First-principles data

HSE gives spinel GeCu2O4 a calculated widest DOS gap near the Fermi level E_F of 3.185 eV, a calculated occupied-unoccupied gap of 3.185 eV and a largest single-site spin moment (m_max) of 0.762 μB. When it is measured, the ordered moment is 0.89 μB (for Cu, 2 K, neutron powder diffraction).
GGA-PBEsol predicts that Ru2PO5 (I41/amd) has a formation energy per atom of -1.3 eV atom⁻¹.
vdW-DF2 predicts that the (010) surface of NiCu2Sn4 (C2/m) (8.2 Å film) has a work function Φ of 4.4 eV.
r2SCAN+rVV10 predicts that a Sr4Pt2Au(10-11) slab (R-3m) (8.8 Å film) (remark: doubtful: it includes the strain energy of another functional's geometry) has a surface energy per unit area of 0.7 J/m2.
MS2 predicts that MoBr4 (C2/m) (remark: doubtful: it includes the strain energy of another functional's geometry) has a formation energy per atom of -0.6 eV atom⁻¹. In the lab, MoBr4 (phase not stated) shows a formation enthalpy of -76.8 kcal/mol (298 K).
PET-OMat-S (machine-learned potential) predicts that Ti4Ag3Au5 (Imm2) has a mean atomic volume of 18 Å^3/atom.
v2-sregTM gives AgCuZnGeTe4 (I-4) a density of states within about 0.4 eV of the Fermi energy of 0.158 states/eV per atom.
r2SCAN+rVV10 gives a substitutional chromium impurity at the manganese site in Mn2SCl2 (C2/m) (1 in 12) a unit-cell parameter a of 6.282 Å, a lattice constant b of 3.661 Å, a unit-cell parameter c of 8.795 Å, a mean dopant-site bond length (CN = 6) of 2.532 Å and a relative change in volume per atom of -0.169 %.